Computed values

Calculations on the (010) surface of Ga5Ge in Cmmm (11.9 Å film) with HISS yield a calculated band gap of 0.00 eV. Calculations on Ga2Te5 in No. 36 with HSE06+D3 yield a calculated band gap of 1.30 eV. In the lab, Ga2Te5 (I4/m) shows a smallest direct gap of 1.36 eV (film, optical absorption corrected for scattering). With GGA-PBEsol, we obtain for a TiRhAs(110) slab in No. 216 (6.2 Å film) a calculated band gap of 0.00 eV. Calculations on SrMgPdAg in No. 160 with HSE yield a calculated band gap of 0.00 eV. With HSE, we obtain for an Y2Ge3N4O3(100) slab in No. 113 (11.7 Å film) a calculated band gap of 3.34 eV. With HSE, we obtain for the (11-20) surface of BaCaS2 in P63/mmc (10.4 Å film) a calculated band gap of 2.93 eV. With GW (G₀W₀@r²SCAN), we obtain for the (100) surface of CdS in P42/mnm (10.6 Å film) a calculated band gap of 3.14 eV. Measurements on bulk CdS (phase not stated) find a band gap of 2.43 eV (298 K, direct, bulk value). Calculations on the (010) surface of Sr4Ca3Au2 in C2/m (6.2 Å film) with HISS yield a calculated band gap of 0.00 eV. Calculations on a ZrAuCu(11-20) slab in No. 187 (11.2 Å film) with HSE yield a calculated band gap of 0.00 eV. With GGA-PBEsol, we obtain for a Hg(10-10) slab in No. 194 (11.0 Å film) a calculated band gap of 0.00 eV. Experiment gives bulk Hg (solid) a band gap of 0 eV (a metal, no gap). With HISS, we obtain for an AuCu2(001) slab in No. 141 (5.7 Å film) a calculated band gap of 0.00 eV. Calculations on SrAuO2 in No. 166 with HSE yield a calculated band gap of 0.00 eV. Calculations on In3Ga2As4Sb in No. 8 with GGA-PBEsol yield a calculated band gap of 0.00 eV. Calculations on a Pt3CuAl2(110) slab in No. 123 (8.0 Å film) with HSE yield a calculated band gap of 0.00 eV. Calculations on a Hf2AlC MAX phase(10-10) slab (14.0 Å film) with HSE yield a calculated band gap of 0.00 eV. Calculations on a RbZnP(11-20) slab in No. 194 (6.1 Å film) with HISS yield a calculated band gap of 1.98 eV. Calculations on HfWN2 in P-6 with HSE03 yield a calculated band gap of 0.00 eV. With HSEsol, we obtain for the (001) surface of Rh5NiIn6 in P2/m (13.7 Å film) a calculated band gap of 0.00 eV. Calculations on a PdAu4Al(010) slab in No. 38 (6.0 Å film) with HSE yield a calculated band gap of 0.00 eV. Calculations on a Pd4Ni2Ge2Si(010) slab in No. 38 (21.7 Å film) with HSE yield a calculated band gap of 0.00 eV. With HISS, we obtain for the (11-20) surface of PbMn2Cl6 in P-31m (12.9 Å film) a calculated band gap of 4.79 eV. With HSE, we obtain for Cs2SeTe2 in Cmc21 a calculated band gap of 1.30 eV. Calculations on Rb2HgO2 in I4/mmm with HSE12s+SOC yield a calculated band gap of 3.62 eV. With r²SCAN, we obtain for the (100) surface of FrAgS in Cmcm (10.7 Å film) a calculated band gap of 2.09 eV.